Computed values

Crystal & Space group & System & observed & Theory & Calculated smallest direct gap [eV] \\
\hline
Ba2 La1 O6 Ta1 (010) surface & C2/m & 6.1 Å film & - & HSE06@PBE & 3.766 \\
β-vanadium pentoxide & P2$_1$/m & 2D sheet, 2 layers & bulk V2O5 (Pmmn): smallest direct gap = 2.3 eV (powder, diffuse reflectance) & HSEsol & 3.068 \\